[HSE06 hybrid DFT] Li2BaMg2Si2 in R-3m, (10-10) surface plane, slab thickness = 3.9 Å: work function Φ = 2.43 eV
[HSE06 hybrid DFT] CoCu5Sn6 in R-3, (11-20) surface plane, slab thickness = 3.5 Å (remark: doubtful: it includes the strain energy of another functional's geometry): surface energy = 0.78 J m-2
[BLYP] Ba3Hf2MnO9 in P-3m1, neutral vacant O site (next to 1 Hf and 1 Mn), vs. pure elements, 30 atoms/cell (remark: doubtful: it includes the strain energy of another functional's geometry): formation energy E_f = 4.93 eV
[SevenNet-l3i5 (machine-learned potential)] fluorite-type PtAl2 in Fm-3m, substitutional Bi on the Al site, 1/16 substitution: energy of substitution = 1.31 eV
[r2SCAN meta-GGA] Ti3Ag3S8 in R-3m, neutral S vacancy (next to 2 Ag and 2 Ti), 28-atom cell: mean outward relaxation of the nearest neighbours around the defect = 0.293 Å, maximum host-atom displacement Δr_max = 0.626 Å
[HISS] Mg3Au2Ag2 in R-3m, (0001) surface plane, slab thickness = 20.1 Å (remark: doubtful: it includes the strain energy of another functional's geometry): surface energy = 0.94 J m-2
[HSE06 hybrid DFT] MgScNi in P-62m, (10-10) surface plane, slab thickness = 6.1 Å: electronic DOS in a window of about ±0.2 eV centered on the Fermi energy = 0.587 states/eV per atom
[HSE06+D3(BJ)] Bi2Sb2SeTe5 in C2/m, neutral F interstitial, 30-atom cell, from the pure elements (remark: doubtful: it includes the strain energy of another functional's geometry): formation energy E_f = -1.96 eV
[MS-PBEl] ZrPtSSe3 in Cm, sheet, 1-layer (remark: doubtful): directional harmonic mean hole mass ⟨1/mh*⟩⁻¹ = 0.488 m_0
[HSE06 hybrid DFT] Fe3As in P6_3/mmc, (10-10) surface plane, slab thickness = 13.0 Å: calculated energy band gap = 0.00 eV
[DFT (PBEsol)] MnPt5Ni6 in Cmmm, (010) surface plane, slab thickness = 16.8 Å: work function Φ = 5.35 eV
[r2SCAN+SOC] RbAgI2 in I-4m2, (100) surface, 9.0 Å film (remark: doubtful: it includes the strain energy of another functional's geometry): surface energy = 0.16 J m-2
[r2SCAN meta-GGA] A15 V3Au, substitutional Fe on the vanadium site, 1/24 substitution (remark: doubtful): electronic DOS in a window of about ±0.4 eV centered on the Fermi energy = 1.037 states/eV per atom, spin polarisation in the vicinity of the Fermi level = 8.05 %, total magnetization of the cell = 12.87 μB, largest single-site spin moment (m_max) = 2.811 μB
[DD-RSH-CAM] Ba2CuSi2O7 in C2/c (remark: doubtful): calculated largest eigenvalue gap in the neighborhood of the Fermi level = 7.191 eV
[r2SCAN+D3(BJ)-ATM+SOC] Sc2Hf2Ir3 in R-3m, substitutional Pd on the Ir site (11-fold site), 1/21 substitution: electronic DOS in a window of about ±0.4 eV centered on the Fermi energy = 0.333 states/eV per atom
[HSE06 hybrid DFT] BaLa2O4 in Fd-3m: calculated largest eigenvalue gap in the neighborhood of the Fermi level = 4.835 eV, calculated highest occupied to lowest unoccupied eigenvalue gap = 4.835 eV
[r2SCAN+SOC] MgLaCuGa in F-43m, Cd substituting for Mg, 1 in 8: electronic DOS in a window of about ±0.4 eV centered on the Fermi energy = 0.404 states/eV per atom
[HSE06 hybrid DFT] Ti3Pd5 in P4/mmm: calculated energy band gap = 0.00 eV
[r2SCAN+rVV10] CrAs2 in Pnn2, substitutional Se on the As site, 1/24 substitution: calculated highest occupied to lowest unoccupied eigenvalue gap = 0.000 eV
[DFT-LDA] chalcopyrite CdSiP2, substitutional Ge on the Si site, 1/8 substitution (remark: doubtful: it includes the strain energy of another functional's geometry): energy of substitution = 0.55 eV
[r2SCAN+D3(BJ)-ATM] orthorhombic BeSiN2, substitutional Pd on the Be site, 1/8 substitution: energy of substitution = 6.93 eV
[r2SCAN+rVV10] NiCu5 in P-3m1, (11-20) surface plane, slab thickness = 3.8 Å: calculated energy band gap = 0.00 eV
[DFT (PBEsol)] Zr4Zn2InGa in Cmmm: volume per atom = 18.8 A^3/atom
[DFT-LDA] CaAgRhH6 in F-43m, Ni substituting for Rh, 1 in 4 (remark: doubtful: it includes the strain energy of another functional's geometry): energy of substitution = 1.69 eV
[HSE06 hybrid DFT] wurtz-stannite MgCu2SiSe4, substitutional Co on the Cu site, 1/8 substitution: calculated largest eigenvalue gap in the neighborhood of the Fermi level = 1.608 eV, calculated highest occupied to lowest unoccupied eigenvalue gap = 1.608 eV, total magnetization of the cell = 2 μB, largest single-site spin moment (m_max) = 1.907 μB
[r2SCAN meta-GGA] Sc3Se2S2 in C2/m, (110) surface plane, slab thickness = 7.0 Å: surface energy = 0.86 J m-2
[HSE12s+SOC] ScPtAl in Pnma, (001) surface, 3.8 Å film (remark: doubtful: it includes the strain energy of another functional's geometry): surface energy = 1.59 J m-2
[DFT (PBEsol)] Tl2SeCl2Br4 in I4/m: a-axis lattice constant = 7.215 Å, c = 9.824 Å
[r2SCAN meta-GGA] Y2VIrRh2 in C2/m: ρ = 9.799 g/cm3, mean nearest-neighbour (NN) spacing = 2.663 Å, a-axis lattice constant = 8.539 Å, unit cell dimension b = 5.563 Å, c = 5.074 Å, lattice angle β of the conventional cell = 118.2 deg
[HSE06 hybrid DFT] Ruddlesden–Popper Sr3Ti2O7, substitutional Hf on the Sr site (9-fold site), 8.33% Hf-doped (remark: doubtful: the moment doesn't fit the electron count, so bands are partly filled on this k-mesh): calculated largest eigenvalue gap in the neighborhood of the Fermi level = 3.645 eV, calculated highest occupied to lowest unoccupied eigenvalue gap = 0.000 eV, total magnetization of the cell = 1 μB, largest single-site spin moment (m_max) = 0.238 μB [observed: undoped Sr3Ti2O7 (I4/mmm): band gap = 3.44 eV (powder, 295 K, diffuse reflectance)]
[DFT-LDA] Co3Ni4Al7 in Pm, neutral vacant Co site (site 2 of 3), 28-atom host supercell: electronic DOS in a window of about ±0.4 eV centered on the Fermi energy = 0.529 states/eV per atom
[r2SCAN meta-GGA] thortveitite-type In2Si2O7, substitutional Zr on the In site, 1/8 substitution: a-axis lattice constant = 6.706 Å, unit cell dimension b = 8.676 Å, c = 4.701 Å, mean dopant–neighbour distance over the 6 closest atoms = 2.115 Å, change in average atomic volume = 1.133 %